First-principles data

Crystal  Space group  System  measured  Method  Remark  Result
LaYSiGeO₇  P1  -  -  HSE06  doubtful: it includes the strain energy of another functional's geometry  energy of mixing from YLaSi2O7 and YLaGe2O7 in the C2 structure 5.083 meV/atom
PbSe  Cmcm  sheet, 2 layers  -  rev-vdW-DF2  -  ionization energy 4.64 eV
Ti2CN  R-3m  neutral Ti vacancy (next to 6 N), 32-atom cell  -  PBEsol  -  mean outward shift of the defect site's first shell of neighbours 0.074 Å; largest shift of a host atom 0.075 Å
ordered AlSe₀.₅S₀.₅  P-6m2  phosphorus on the selenium site, 12.5% P-doped  -  HSEsol  -  calculated widest gap near the Fermi level 0.885 eV; calculated gap between filled and empty levels 0.128 eV; largest spin moment on one atom 0.217 μB
mercury sulfide (HgS)  P6₃mc  (10-10)-oriented surface, film thickness 3.7 Å  -  PET-OMAD-S (machine-learned potential)  -  surface energy 0.18 J/m²
Fe₂BaPAs  I4mm  -  -  r2SCAN  doubtful: it includes the strain energy of another functional's geometry  formation energy -0.59 eV per atom
hexagonal close-packed nickel  -  -  a = 2.495, c = 4.048 Å (hcp, 298 K); Ni (fcc, Fm-3m): density 8.9 g/cm³ (298 K)  LDA  -  lattice constant a 2.419 Å; lattice constant c 3.975 Å; density 9.677 g/cm³; mean distance to the nearest neighbour 2.419 Å; shortest distance between two atoms 2.419 Å
TlAlPAs  P3m1  (11-20) surface, 4.1 Å film  -  PBEsol  -  mean distance to the nearest neighbour 2.405 Å; distance between the film's outermost nuclei 2.936 Å; shortest distance between two atoms 2.314 Å
BiScSb₂Se₃Te₃  -  tin on the antimony site (next to 2 Se and 4 Te) in a sheet, substituted fraction x = 1/4  -  vdW-DF-cx  doubtful  net spin moment of the cell 0.284 μB; largest spin moment on one atom 0.042 μB
(100) ordered GaP₀.₆As₀.₄ surface  I-4m2  film thickness 4.0 Å  -  PBE+D4  -  ionization energy 5.35 eV
(11-20) Ti₂NO surface  R-3m  film thickness 9.0 Å  -  SevenNet-l3i5 (machine-learned potential)  -  surface energy 1.91 J/m²
enargite-type copper thiophosphate  -  -  a = 7.282, b = 6.339, c = 6.075 Å (diffraction, on the paper's own axes)  PBE  -  lattice constant a 7.311 Å; lattice constant b 6.370 Å; lattice constant c 6.103 Å; density 4.088 g/cm³; mean distance to the nearest neighbour 2.182 Å; mean distance from P to its 4 nearest neighbours 2.115 Å